First-principles data

CdZn3Se4 [Amm2]; mBJ; calculated bandgap: 2.6 eV; vs measured: CdZn3Se4 (alloy, F-43m): band gap 2.46 eV (film, 15 K, photoluminescence)
ordered Sc0.75In0.25N [Pm-3m, no. 221], at 3 GPa; DFT-HSE06; calculated bandgap: 1.4 eV
Lu-Ag-Sn compound LuAgSn [P6_3mc, no. 186], on the lattice of ScAgSn; HSE12; calculated bandgap: 0.0 eV
Mo-Rh-Co compound Mo2RhCo [Pmmm, no. 47], +1.2% uniaxial strain along [001]; SCAN+rVV10; calculated bandgap: 0.0 eV
SrLaAuSTe2 [Cmcm], +1.6% biaxial strain in the (001) plane; DFT-r2SCAN; calculated bandgap: 1.0 eV
AgRbSeTe2 [C2/c, no. 15]; vdW-DF3-opt2; calculated bandgap: 0.0 eV
tungsten gallium carbide W2GaC [P6_3/mmc, no. 194], at 6 GPa; HSE12; calculated bandgap: 0.0 eV
Ti-Ta-Al compound Ti2TaAl3 [Pmmm, no. 47]; DFT-HSE06; calculated bandgap: 0.0 eV
HfSc3Ga4Sb4 [I4mm]; rSCAN; calculated bandgap: 0.0 eV
gold mercury tin telluride Au2HgSnTe4 [I-42m, no. 121]; DFT-r2SCAN; calculated bandgap: 0.0 eV
Ca-Ti-Pt-Ga compound CaTiPt2Ga [I-4m2, no. 119]; DFT-HSE06; calculated bandgap: 0.0 eV
scandium yttrium aluminum nitride ScYAlN3 [P-3m1, no. 164], on the lattice of ScInAlN3; DFT-HSE06; calculated bandgap: 1.1 eV
hexagonal Ga2S3 [P61], +2% biaxial strain in the (11-20) plane, other dimensions held; HSEsol; calculated bandgap: 2.7 eV; vs measured: unstrained Ga2S3 (Cc): band gap 3.2 eV
cesium rubidium potassium arsenide CsRb3K2As2 [P3m1, no. 156], at 2 GPa; HISS; calculated bandgap: 0.9 eV
scandium magnesium oxide Sc2MgO4 [R3m, no. 160]; r2SCAN-L; calculated bandgap: 3.0 eV
Sn2Cs2Cl5I [Amm2, no. 38]; DFT-HSE06; calculated bandgap: 1.9 eV